First-principles data

## orthorhombic ordered Rb$_{0.5}$K$_{0.5}$VF$_{5}$ (space group Pmc2$_{1}$)
PBE+U results
net magnetization: 0.0 Bohr magnetons per atom

## trigonal Li$_{2}$NiV$_{3}$O$_{8}$ (space group P31c)
r2SCAN meta-GGA results
net magnetization: 0.0 Bohr magnetons per atom

## trigonal CdMn$_{3}$Se$_{4}$ (space group P3m1), (0001) in-plane biaxial strain of +1.6%
PBE0 results
net magnetization: 1.9 Bohr magnetons per atom

## trigonal CuGaO$_{2}$ (space group P3m1)
r2SCAN+D4 results
net magnetization: 0.1 Bohr magnetons per atom

## Fe1 O3 Tl1 (space group R-3c), -3% isotropic strain within the (10-10) plane
DFT (PBEsol) results
net magnetization: 0.6 Bohr magnetons per atom

## Fe2W (space group P63/mmc), +3.6% shear strain between [0001] and [1-100]
DFT (PBEsol) results
remark: doubtful
net magnetization: 0.4 Bohr magnetons per atom

## rhombohedral NiFe (space group R$\bar{3}$m)
DFT-LDA results
net magnetization: 1.6 Bohr magnetons per atom
observed: Fe0.5Ni0.5 (alloy, Fm-3m): saturation moment per atom = 1.65 μB (magnetisation)

## MnTe2 (space group Pa-3)
DFT-LDA results
net magnetization: 0.4 Bohr magnetons per atom

## tetragonal Hf$_{5}$CrN$_{6}$ (space group P4/mmm), in the Hf$_{5}$TiN$_{6}$ lattice
DFT (PBEsol) results
net magnetization: 0.2 Bohr magnetons per atom

## monoclinic VRuS$_{4}$ (space group P2$_{1}$/c), at p = 5 GPa
HSEsol results
net magnetization: 0.5 Bohr magnetons per atom

## monoclinic NiMn$_{3}$Te$_{4}$ (space group C2/m)
HSE03 results
net magnetization: 0.4 Bohr magnetons per atom

## cubic RhCo (space group Pm$\bar{3}$m)
DFT (PBEsol) results
remark: doubtful
net magnetization: 1.5 Bohr magnetons per atom

## tetragonal CoPt$_{2}$NiAl$_{4}$ (space group I4mm), (001) in-plane biaxial strain of -2%
DFT (PBEsol) results
net magnetization: 0.0 Bohr magnetons per atom

## hexagonal CrNbVN$_{3}$ (space group P$\bar{6}$2m)
LAK results
net magnetization: 0.2 Bohr magnetons per atom

## tetragonal FeCo$_{2}$Ni (space group P4/mmm)
DFT-LDA results
net magnetization: 1.5 Bohr magnetons per atom

## tetragonal NaMnP (space group P4/nmm)
DFT (PBE) results
net magnetization: 0.4 Bohr magnetons per atom